{"formula": "Ta3Mo5", "sg": "P4/mmm", "xc": "r²SCAN", "mass density [g/cm3]": 12.96, "average nearest-neighbor distance [Å]": 2.744, "cell parameter a [Å]": 3.193, "lattice parameter c [Å]": 12.85, "average distance from the Mo site to its 8 nearest neighbors [Å]": 2.761}
{"formula": "Cd1 O4 Zn3", "sg": "No. 166", "case": "at the lattice parameters of MgZn3O4", "experimental value": "Cd1 O4 Zn3 (alloy, P63mc): band gap 2.46 eV (film, near-band-edge luminescence)", "xc": "GGA-PBEsol", "calculated electronic band gap [eV]": 0.6}
{"formula": "Be1 Se2 Zn1", "sg": "No. 33", "xc": "r²SCAN", "frequency of the lowest Γ-point optical mode (negative values denote imaginary frequencies) [cm^-1]": 69.92, "average ε∞": 5.961, "mean long-wavelength refractive index": 2.442}
{"formula": "CuAu-ordered CuAlSe2", "sg": "P-4m2", "experimental value": "CuAlSe2 (chalcopyrite, I-42d): band gap 2.67 eV", "xc": "LDA", "calculated lowest direct band-gap energy E_dir [eV]": 1.001}
{"formula": "Al3 As1 Ga1 P2 Sb1", "sg": "No. 25", "xc": "PET-MAD-S 1.6+D3(BJ) (machine-learned potential)", "B0 [GPa]": 69}
{"formula": "C4 Ge7 Sn1", "sg": "No. 5", "xc": "HSE", "atomic volume [Å³/atom]": 16}
{"formula": "Ba2 Pt3", "sg": "No. 164", "xc": "GGA-PBEsol", "calculated electronic band gap [eV]": 0.0}
{"formula": "Al8 Ca3 Y1", "sg": "No. 156", "xc": "GGA-PBEsol", "frequency of the lowest Γ-point optical mode (negative values denote imaginary frequencies) [cm^-1]": 119.3, "basal-plane ρe-ph at 300 K [uOhm cm]": 25.84, "e-ph resistivity at 300 K (I ∥ c) [uOhm cm]": 23.30, "electron-phonon coupling constant λ": 0.351, "electron mean free path (EMFP) at 300 K [nm]": 7.199}
{"formula": "C3 Mg2 N6 Zn1", "sg": "No. 12", "case": "pressurized to 16 GPa", "xc": "GGA-PBEsol", "calculated lowest direct band-gap energy E_dir [eV]": 3.503}
{"formula": "Sn2GePb5", "sg": "Pm", "case": "+4.5% biaxial strain in the (001) plane", "xc": "HSE03", "electronic density of states near the Fermi level (within about 0.2 eV) [states/eV per atom]": 0.196, "strain-induced change in total energy [meV per atom]": 30.76, "mean in-plane normal stress in the tension-positive convention [GPa]": 2.668}
{"formula": "Mg3 O4 Zn1", "sg": "No. 187", "xc": "r²SCAN", "cell parameter a [Å]": 3.477, "lattice parameter c [Å]": 8.440, "mass density [g/cm3]": 3.802, "average nearest-neighbor distance [Å]": 2.007, "shortest Mg–neighbor distance in the first coordination shell [Å]": 2.007, "maximum distance from Mg to its first-shell neighbors [Å]": 2.113}
{"formula": "Mg1 O2 Zn1", "sg": "No. 65", "case": "-0.5% equibiaxial strain in (001)", "xc": "HSE06+BSE", "BSE refractive index at 589 nm": 1.933}
{"formula": "Mo1 Te8 Ti1 W2", "sg": "No. 187", "case": "uniaxially strained by -0.75% along [11-20]", "xc": "r²SCAN+rVV10", "atomic volume [Å³/atom]": 26}
{"formula": "Al2 Ru1 Sc3", "sg": "No. 123", "xc": "optB86b-vdW", "calculated electronic band gap [eV]": 0.0}
{"formula": "Cs1 H2 Rb1 Te2", "sg": "No. 6", "xc": "r²SCAN", "atomic volume [Å³/atom]": 38}
{"formula": "Mo2 Ni1 Ru1", "sg": "No. 25", "xc": "GGA-PBEsol", "remark": "without LO-TO splitting", "highest optical phonon frequency at Γ [cm^-1]": 239}
{"formula": "Si2 V3 W1", "sg": "No. 42", "xc": "GGA-PBEsol", "remark": "without LO-TO splitting", "highest optical phonon frequency at Γ [cm^-1]": 522}
{"formula": "6H-SiC", "sg": "P63mc", "case": "+2.4% biaxial strain in the (0001) plane, other dimensions held", "experimental value": "unstrained SiC (6H, P63mc): band gap 3.02 eV", "xc": "GLLB-SC", "calculated electronic band gap [eV]": 3.3}
{"formula": "YZrAl4", "sg": "F-43m", "xc": "HSE", "atomic volume [Å³/atom]": 19}
{"formula": "Ba1 S1 Se3 Sr3", "sg": "No. 47", "xc": "r²SCAN", "remark": "doubtful", "effective mass of electrons [m0]": 0.41}
{"formula": "Al1 O3 Sc1", "sg": "No. 161", "experimental value": "Al1 O3 Sc1 (perovskite, Pnma): shear modulus 140 GPa (isotropic aggregate value)", "xc": "MACE-MPA-0 (machine-learned potential)", "Voigt–Reuss–Hill shear modulus [GPa]": 102.8, "VRH-averaged elastic modulus E [GPa]": 259.0, "C11 [GPa]": 367.7, "C12 [GPa]": 159.9, "C13 [GPa]": 91.53, "C33 [GPa]": 249.0}
{"formula": "Co3 Cu1 Nb1 Ta1", "sg": "No. 160", "xc": "r²SCAN", "formation enthalpy [eV/atom]": 0.0}
{"formula": "tetragonal SiS2", "sg": "No. 122", "case": "uniaxially strained by +1% along [100]", "xc": "HSE", "calculated electronic band gap [eV]": 4.2}
{"formula": "Al1 H1 Se1", "sg": "No. 1", "xc": "HSE06+D3(BJ)", "atomic volume [Å³/atom]": 20}